Calculated properties

## Ge3Si3C2 (Pmm2), -3.6% uniaxial strain along [001], other dimensions held
r²SCAN results
median of the energy distribution of optical transitions: 4.682 eV
energy relative to the unstrained structure: 14.38 meV per atom
axial stress under uniaxial loading (tensile positive): -8.055 GPa

## SnGeO3 (R-3), uniaxial strain ε = +1% along [11-20]
r²SCAN+rVV10 results
volume: 14.6 Å³ per atom

## Pb3Mg2S5 (C2/m), same cell size and shape as Pb3Cd2S5
PBEsol results
electron band mass: 0.24 m₀

## Zr2GaB (R-3m)
HSE06 results
volume: 17.7 Å³ per atom

## SrSiF (R-3m)
LDA results
remark: without LO-TO splitting
ω_max(Γ): 422 cm⁻¹

## Zr4Ti2NbBi (Amm2)
HSE12s results
density of electronic states g(E) within roughly 0.2 eV on either side of the Fermi level: 0.727 states/eV per atom

## NaNCO (Cmcm), on the lattice of AgNCO
evGW0@r²SCAN results
calculated minimum direct energy gap: 8.994 eV

## SnGePb4 (P-3m1)
HSE06 results
density of electronic states g(E) within roughly 0.4 eV on either side of the Fermi level: 0.208 states/eV per atom

## Mg6Te5Se (C2/m)
TPSSh results
calculated bandgap energy: 1.26 eV

## FeMg5Cd (Ama2)
SevenNet-l3i5 (machine-learned potential) results
remark: not the ground state
G_Hill: 11.09 GPa
Young's modulus (Voigt–Reuss–Hill average): 30.64 GPa
isotropic Poisson ratio (VRH): 0.381
longitudinal wave speed c_L in a polycrystal: 4.138 km s⁻¹
polycrystalline transverse sound velocity: 1.814 km s⁻¹
elastic Debye temperature θ_D: 223.2 K

## RuWO5 (Amm2), (100) plane strained biaxially by +1.5%, remaining dimensions unchanged
PBEsol results
density of electronic states g(E) within roughly 0.2 eV on either side of the Fermi level: 0.238 states/eV per atom
energy relative to the unstrained structure: 8.453 meV per atom
average in-plane stress (σ_xx + σ_yy)/2 (tensile > 0): 7.260 GPa

## LiAgPbSe2 (P2/c)
HSE06 results
volume: 24.9 Å³ per atom

## MnPt7 (Cmmm)
PET-OMat-S (machine-learned potential) results
remark: without LO-TO splitting
ω_max(Γ): 201 cm⁻¹

## tetragonal YNbO4 (I41/a)
TM results
calculated bandgap energy: 4.00 eV
measured: YNbO4 (C2/c): band gap = 4.1 eV (powder, absorption edge and luminescence excitation)

## Co4Mo3 (I4/mmm)
MACE-MPA-0 (machine-learned potential) results
heat of formation: 0.14 eV atom⁻¹

## ordered BeSn0.5Si0.5P0.5As1.5 (P1)
PBEsol results
electron band mass: 0.29 m₀